crystal	symmetry	system	method	result	measured
Al2Ga2P3Sb	No. 156	-	DFT (r2SCAN)	formation energy from the elements -0.48 eV atom⁻¹	-
L10 PtNi	-	-	PET-OMat-S (machine-learned potential)	formation energy from the elements -0.10 eV atom⁻¹	Pt0.5Ni0.5 (alloy, Fm-3m): formation enthalpy = -9.264 kJ/mol (298 K, solid solution, from solid Pt and Ni)
Ti2In2O7	No. 12	-	HSE06+BSE	Eb (lowest direct exciton) 0.608 eV; excitation energy of the lowest-lying bright excitonic state 4.273 eV; BSE refractive index at 589 nm 2.162	-
NiIrSc2	No. 65	-	TM	density of electronic states g(E) within roughly 0.4 eV on either side of the Fermi level 0.535 states/eV per atom	-
GeSiO4	Cmmm	at 4 GPa	DFT-PBEsol	lowest zone-centre optic mode frequency (negative when imaginary) 175.7 cm^-1; lattice thermal conductivity at 300 K, averaged over x, y and z 55.19 W m⁻¹ K⁻¹; orientation-averaged phonon thermal conductivity at 300 K for isotopically pure material 58.18 W m⁻¹ K⁻¹	-
CaP2O6	No. 12	-	DFT (LDA)	V/N 12.9 A^3/atom	CaP2O6 (Cc): volume = 13.07 Å³/atom (296 K, diffraction)
BN	Fmm2	+3% shear strain between [100] and [010]	evGW0@r2SCAN	calculated E_gap 5.32 eV	unstrained BN (hexagonal, P63/mmc): band gap = 6.4 eV (approximate)
Zn4HgSe3Te2	No. 44	-	DFT (LDA)	reciprocal of the direction-averaged inverse hole effective mass 0.119 m_e	-